Computed values

compound  symmetry  functional  remark  formation energy [eV per atom]  measured
cubic Li4H3Cl  Pm-3m, cubic  PET-OMAD-S (machine-learned potential)  -  -0.67  -
tetragonal KAlGe  P4/nmm, tetragonal  DFT (r2SCAN)  -  -0.28  -
AlB2-type magnesium diboride  -  SevenNet-0 (machine-learned potential)  -  -0.15  formation enthalpy -55.66 kJ/mol, or -0.1923 eV/atom (calorimetry)
trigonal MoTiC2  P-3m1, trigonal  DFT (PBEsol)  -  -0.23  -
tetragonal SrZnSbF  P4/nmm, tetragonal  DFT (PBEsol)  -  -1.79  -
ZrCoAs  F-43m  PET-OMat-S (machine-learned potential)  -  -0.88  -
shandite-type Ni3Pb2Se2  R-3m  DFT (LDA)  doubtful: it includes the strain energy of another functional's geometry  -0.26  -
InBSb2  P-4m2  LAK  -  0.30  -
Sr3Ca  Pm-3m  PET-OMAD-S (machine-learned potential)  -  0.01  -
rhombohedral copper gallium selenide  R-3m, rhombohedral  DFT (PBEsol)  -  -0.19  CuGaSe2 (I-42d): formation enthalpy -316.6 kJ/mol
cubic Mg2FeBr6  Fm-3m, cubic  DFT (r2SCAN)  -  -0.75  -
tetragonal TiCuAl  I4mm, tetragonal  DFT (PBEsol)  -  -0.30  -
hexagonal TiNbN2  P-6m2, hexagonal  MACE-MPA-0 (machine-learned potential)  -  -1.28  -
AgCuIn2  P-3m1  PET-OMat-S (machine-learned potential)  -  0.03  -
rhombohedral ScAlN2  R3m, rhombohedral  PET-OMAD-S (machine-learned potential)  -  -1.50  -
trigonal CoIr2Al3  P-3m1, trigonal  DFT (LDA)  -  -0.84  -
tetragonal PbTiS3  P4mm, tetragonal  DFT (PBE)  doubtful: it includes the strain energy of another functional's geometry  -0.89  -
rhombohedral Ca2AsI  R-3m, rhombohedral  PBEsol+D3  -  -1.73  -
cubic Al2Sn  Fm-3m, cubic  DFT (PBE)  -  0.31  -
cubic Na7LiSe4  P-43m, cubic  PET-OMAD-S (machine-learned potential)  -  -1.05  -
cubic Mg3CdAg4  Im-3m, cubic  DFT (PBEsol)  -  -0.21  -
tetragonal KCdAs  P4/nmm, tetragonal  DFT (PBEsol)  -  -0.41  -
hexagonal TaWRuC  P-6m2, hexagonal  PET-MAD-S 1.6 (machine-learned potential)  -  -0.24  -
NaNCO  R3m  SCAN  -  -1.09  formation enthalpy -405 kJ/mol (298.15 K, critically evaluated thermochemical data)